First-principles data

## trigonal Ta₂Nb₃WC₆ (P3m1)
v2-sregTM results
electronic DOS in a window of about ±0.4 eV centered on the Fermi energy: 0.377 states/eV per atom

## triclinic Li₂HgBr₂I₂ (P1)
DFT-PBEsol results
polycrystalline transverse sound velocity: 1.025 km s⁻¹
Debye temperature Θ_D from the average sound velocity: 107.8 K

## cubic ScPdAuZn (F-43m)
DFT-HSE06 results
electronic DOS in a window of about ±0.2 eV centered on the Fermi energy: 0.381 states/eV per atom
mean Fermi speed: 8.719 10⁵ m/s
G_Hill: 29.42 GPa
Young's modulus E in the Hill approximation: 81.61 GPa
elastic modulus C11: 139.3 GPa
elastic modulus C12: 111.2 GPa

## half-Heusler NbIrGe (F-43m), +3% uniaxial strain along [111]
DFT-r2SCAN results
lattice parameter a: 6.015 angstrom
density ρ: 10.93 g/cc
mean NN distance: 2.591 angstrom
shortest Ge–X distance (X in the first shell): 2.591 angstrom
largest Ge–ligand distance in the first coordination shell: 2.644 angstrom
mean lateral strain ε_lat: -0.836 %

## rhombohedral Ga₃Al₄P₆Sb (R3m)
HSEsol+SOC results
remark: doubtful: the gap is so narrow that the bands may be crossed or inverted
calculated smallest direct gap: 0.444 eV

## K2AgSb (Cmcm)
DFT-r2SCAN results
volume: 34.2 Å^3/atom
measured: K2AgSb (C2221): volume 33.97 Å³/atom (diffraction)

## ZnCd3In2P2N8 (P1)
r2SCAN+D4 results
electron effective mass m*: 0.21 m₀

## BaCaSe2 (P63/mmc)
DFT-HSE06 results
remark: without LO-TO splitting
highest phonon wavenumber at q = 0 (without LO–TO splitting): 243 cm-1

## orthorhombic PtNO₂F₆ (Cmmm), pressurized to 2 GPa
r2SCAN+D3(BJ) results
b: 6.794 angstrom
unit cell dimension c: 5.468 angstrom
density ρ: 4.975 g/cc
mean NN distance: 1.658 angstrom
shortest F–X distance (X in the first shell): 1.881 angstrom
largest F–ligand distance in the first coordination shell: 1.898 angstrom

## orthorhombic InGaSSe (Pmn2₁)
DFT-r2SCAN results
remark: doubtful: it relaxed to a cell whose proportions differ from the given one's by over 8%
K_0: 24 GPa

## tetragonal PtV₂Si₂ (P4/mbm)
MACE-MPA-0 (machine-learned potential) results
lowest zone-center optical phonon frequency (negative if imaginary): 71.42 cm-1

## tetragonal AgAlO₂ (silver aluminate) (I-42d)
DFT-PBEsol results
volume: 12.6 Å^3/atom
measured: AgAlO2 (P63/mmc): volume 11.09 Å³/atom (diffraction)